Calculated properties

Br2ClTl [P1, triclinic]; r2SCAN+D3(BJ); ΔEf -0.84 eV per atom
Cu3PSe4 (copper selenophosphate) [P-43m, cubic], -1% isotropic strain within the (001) plane; HSE06; V/N 20.6 Å^3/atom; vs observed: unstrained Cu3PSe4 (Pmn21): volume 20.45 Å³/atom (diffraction)